Simulation summary

Q: What does PET-OMAD-S (machine-learned potential) give for Ag3B in P6322, No. 182 (remark: doubtful: it relaxed to a cell whose proportions differ from the given one's by over 8%)?
A: The E_f is 0.49 eV/atom.

Q: What does HSE06 give for CuRh2Sc in P4/mmm, No. 123?
A: The lowest zone-centre optic mode frequency (negative when imaginary) is 120.7 cm^-1.

Q: What does r²SCAN give for Br2ClInSr in P21/m, No. 11 ((001)-plane biaxial strain: +2.4%, cell clamped out of plane)?
A: The static relative permittivity is 10.5.

Q: What does r²SCAN give for Bi2LiO6Ru in R3, No. 146 (remark: not the ground state)?
A: The B0 is 76 GPa.

Task: estimate the PBEsol result for AlB2N3 in I-4m2, No. 119 (under biaxial strain of +0.5% in the (001) plane) (remark: without LO-TO splitting).
Answer: maximum zone-center phonon frequency (no LO-TO splitting) 1097 cm^-1

Task: estimate the PBEsol result for tetragonal Pt2Si (+2% [001] uniaxial strain).
Answer: intrinsic resistivity at 300 K 4.2 μΩ-cm
Measurements on Pt2Si (I4/mmm) find a resistivity of 35.2 μΩ cm (film, 295 K, four-point probe).

Task: estimate the PBEsol result for CNTaW in Pmm2, No. 25.
Answer: volume 10.5 Å³ per atom

Task: estimate the r2SCAN+SOC result for Zr4AuGaN2 in P-6m2.
Answer: volume 16.3 Å³ per atom

Q: What does r2SCAN+SOC give for InGaAl3Sb5 in Imm2?
A: The E_f is -0.24 eV/atom.

Q: What does HSE06 give for In2Na2Se3Te in C2, No. 5?
A: The calculated minimum direct energy gap is 2.295 eV.

Task: estimate the rVV10 result for C2N2NiSSe in Cm, No. 8 (+1.5% [010] uniaxial strain).
Answer: lowest zone-centre optic mode frequency (negative when imaginary) 102.9 cm^-1

Task: estimate the HSE06 result for Au5Mn in P-62m, No. 189.
Answer: E_f -0.17 eV/atom